Computed values

Zr8Pt2CuNi (I4/mmm)
functional: EAM (force field)
cell volume per atom: 19.6 Å3/atom

Ni3Sn (I4/mmm)
functional: GGA-PBEsol
cell volume per atom: 12.4 Å3/atom
measured: Ni3Sn (Fm-3m): volume = 13.37 Å³/atom (diffraction)